Simulation summary

Formula  Space group  Case  Functional  Remark  Result  observed
triclinic Br2 I4 In1 Na1 Sr2  P1, no. 1  -  MACE-MPA-0 (machine-learned potential)  -  bulk modulus K 15 GPa  -
rhombohedral La2 Mg1 O6 Zr1  R3, no. 146  -  GGA-PBEsol  -  crystal density 6.211 g/cm³; ⟨d_NN⟩ 2.124 Å; length of lattice vector a 5.723 Å; lattice constant c 13.84 Å; average nearest-neighbor distance at the 6-coordinate Mg site 2.084 Å  -
rhombohedral ordered Cd0.5Zn0.5SnO3  R3, no. 146  cell parameters taken from CoZnSn2O6  GGA-PBEsol  without LO-TO splitting  ω_max(Γ) 662 1/cm  -
Al3NP2  Imm2  -  r²SCAN  -  bulk modulus K 115 GPa  -
Al2NP  Pmc21  -  GGA-PBEsol  doubtful  static k value 12.3  -
BaCa2PSb  P4mm  -  HSE  -  computed E_g 2.22 eV  -
BN  P-6m2  -3% uniaxial strain along [1-100]  GFN1-xTB (tight binding)  -  volume 9.1 A^3/atom  unstrained BN (F-43m): volume 5.91 Å³/atom (diffraction)
WMoRuPt  Pmmm  on the lattice of NbMoRuPt  HSE12s+SOC  -  density of states within about 0.2 eV of the Fermi energy 0.449 states/eV per atom; average Fermi velocity 6.806 10⁵ m/s  -
monoclinic As3 Ga4 N1  Cm, no. 8  -  SG4  -  density of states within about 0.4 eV of the Fermi energy 0.080 states/eV per atom  -
triclinic As2 Ca1 Mg3 N6  P1, no. 1  -  r²SCAN  -  orientationally averaged effective hole mass (harmonic average) 1.646 m₀; maximum zone-centre vibrational frequency of the computational cell 866.8 1/cm; ΔE_mix vs. Cmc21 Mg2AsN3 and Cmc21 Ca2AsN3 15.78 meV per atom  -
tetragonal Cu2 O2 Sr1  I4_1/amd, no. 141  -2% uniaxial deformation along [001]  r²SCAN  -  average strain perpendicular to the loading direction 1.075 %  -
tetragonal Ag1 Pd4 Sn1 Zn2  P4/mmm, no. 123  -  HSE  -  formation energy from the elements -0.57 eV per atom  -
Cu2CdSiS2Se2  Fmm2  -  GGA-PBEsol  without LO-TO splitting  ω_max(Γ) 457 1/cm  -
orthorhombic ordered Ba0.5Sr0.5Ru2P2  Cmmm, no. 65  -  MS-B86bl  -  density of states within about 0.4 eV of the Fermi energy 0.350 states/eV per atom  -
GeSi3  P2/m  -  HSE  -  volume 20.7 A^3/atom  -
tetragonal As1 Ba1 Br1 Mg1  P4/nmm, no. 129  +2% (110) biaxial strain  vdW-DF  -  volume 32.4 A^3/atom  -
monoclinic Pb2 Pt1 S6  C2/m, no. 12  -  revPBE0+SOC  -  computed smallest valence-to-conduction band gap at the same k-point 1.077 eV  -
trigonal Hf2 Nb1 Se2 Te4  P3m1, no. 156  +1.5% uniaxial deformation along [11-20], cell otherwise fixed  HSE12s  -  computed E_g 0.00 eV  -
monoclinic ordered TiTe2.5S0.5  Pm, no. 6  -  HSE06+D3(BJ)  -  formation energy from the elements -0.71 eV per atom  -
orthorhombic Mg2 Pd1 Pt1 Si4 Sr2  C222, no. 21  -  PET-OMat-S (machine-learned potential)  -  VRH shear modulus G 46.85 GPa; Young's modulus E in the Hill approximation 116.7 GPa; maximum zone-centre vibrational frequency of the computational cell 377.9 1/cm; ΔE_mix vs. I-4m2 SrMgPdSi2 and I-4m2 SrMgPtSi2 0.311 meV per atom; Voigt-Reuss-Hill Poisson ratio ν_VRH 0.246; speed of sound (longitudinal, polycrystalline) 5.102 km s⁻¹  -
tetragonal Hf2 Ru1 W1  P4/mmm, no. 123  -  HSE  -  computed E_g 0.00 eV  -
cubic cadmium peroxide  -  -  PBEsol+D3(BJ)  -  computed smallest valence-to-conduction band gap at the same k-point 1.286 eV  -
hexagonal ordered Rb0.5Cs0.5YSe2  P-6m2, no. 187  -  GGA-PBEsol  -  minimum optical phonon frequency ω_min at the Γ point (imaginary modes negative) 36.36 1/cm; mean clamped-ion dielectric constant 5.747; zero-frequency electronic refractive index (directional average) 2.397; optical birefringence (extraordinary minus ordinary) -0.238  -
trigonal Br1 Na1 O6 Pd1  P312, no. 149  -  r2SCAN+D3(BJ)-ATM  -  average electron effective mass 1.92 m₀  -